Computed values

DFT (PBEsol) predicts that Hf3Ta2CrN6 (P3m1) has a formation energy of -1.40 eV/atom.
AM05+SOC predicts that AlFeOsTi (No. 216) has a density of states within about 0.2 eV of the Fermi level of 0.850 states/eV per atom, a largest spin moment on one atom of 0.798 μB and a largest orbital moment on one atom, in size of 0.075 μB.
DFT (PBEsol) gives Cr3Fe (No. 63) (-1.6% biaxial strain in the (001) plane) a net magnetic moment of 0.41 μB/atom.
hybrid DFT (HSE06) gives HgMgS2 (No. 8) (+2% biaxial strain in the (001) plane, other dimensions held) a mean distance to the nearest neighbour of 2.509 Å, a shortest distance from Hg to its first shell of neighbours of 2.589 Å and a longest distance from Hg to its first shell of neighbours of 2.604 Å.
DFT (PBEsol) gives In5AlP5Sb (P3m1) (+1% uniaxial strain along [1-100]) a computed band gap of 0.00 eV.
r2SCAN+SOC gives CoMnSnTi (No. 216) (remark: doubtful: the gap is so narrow that the bands may be crossed or inverted) a computed band gap of 0.13 eV.
hybrid DFT (HSE06) predicts that Al2CNOY (No. 166) has a computed band gap of 0.99 eV.
MVS predicts that BFe2 (No. 140) (at 1.5 GPa) has a net magnetic moment of 1.54 μB/atom. In the lab, BFe2 (CuAl2 type, I4/mcm) at ambient pressure shows a saturation moment per atom of 1.27 μB.
PET-OMat-S (machine-learned potential) predicts that MgO8Pd4 (No. 166) has a volume of 12.9 Å³/atom.
hybrid DFT (HSE06) predicts that MgS6SeZn6 (No. 160) (at 0.5 GPa) has a lattice constant a of 3.876 Å, a lattice constant c of 66.60 Å, a density of 3.954 g/cm³, a mean distance to the nearest neighbour of 2.357 Å, a shortest distance from Mg to its first shell of neighbours of 2.401 Å and a longest distance from Mg to its first shell of neighbours of 2.449 Å.
MACE-MPA-0 (machine-learned potential) gives Ti3NbC3 (Cmcm) a formation energy of -0.76 eV/atom.
rVV10 gives Ga2Mn2Se5 (No. 164) (remark: not the ground state; without LO-TO splitting) a highest zone-center phonon frequency of 257 cm-1.
r2SCAN+D3(BJ) predicts that ZrMo2O8 (P-3m1) has a volume of 15.7 Å³/atom. Experimentally, ZrMo2O8 (C2/c) has a volume of 13.00 Å³/atom (diffraction).
r2SCAN+rVV10 predicts that Hf2PtS6 (No. 164) (remark: doubtful: it includes the strain energy of another functional's geometry) has a formation energy of -1.43 eV/atom.
HSE06+D3 gives C4F6 (No. 166) (+2% biaxial strain in the (0001) plane) a lattice constant a of 7.907 Å, a lattice constant c of 8.017 Å, a density of 1.859 g/cm³, a mean distance to the nearest neighbour of 1.312 Å, a shortest distance from F to its first shell of neighbours of 1.342 Å and a longest distance from F to its first shell of neighbours of 1.342 Å.
hybrid DFT (HSE06) gives N-Nb2O5 (No. 12) (-3.6% biaxial strain in the (001) plane, other dimensions held) a mean electron effective mass of 0.79 m_e. Experiment gives Nb2O5 (α) an electron mass of 4 m_e (oxygen-deficient, n-type, Seebeck effect).
r2SCAN+rVV10+SOC predicts that Ta3W (No. 71) has a density of states within about 0.2 eV of the Fermi level of 0.906 states/eV per atom and a mean Fermi velocity of 4.898 10⁵ m/s.
mBEEF predicts that Pb3Ti5 (No. 193) (+2.4% uniaxial strain along [0001]) has a density of states within about 0.4 eV of the Fermi level of 0.980 states/eV per atom.
DFT (r2SCAN) gives IrNi8 (No. 139) a formation energy of 0.01 eV/atom.
DFT (r2SCAN) gives Al5Co4Mo (No. 123) (+2.4% biaxial strain in the (001) plane) a volume of 12.3 Å³/atom.
DFT (LDA) predicts that LuN3W (No. 161) has a mean electron effective mass of 0.54 m_e.
MACE-MPA-0+D3(BJ) (machine-learned potential) predicts that rhombohedral AlLaO3 has a volume of 10.9 Å³/atom. In the lab, it shows a volume of 11.05 Å³/atom (diffraction).
r2SCAN+D3(BJ) gives S4SeTe3W4 (No. 8) (-1.6% uniaxial strain along [010]) a volume of 20.7 Å³/atom.
DFT (r2SCAN) predicts that K2NiF4-type Ca2O4Si has a volume of 10.6 Å³/atom. In experiments on Ca2O4Si (P21/c), the volume is 12.33 Å³/atom (diffraction).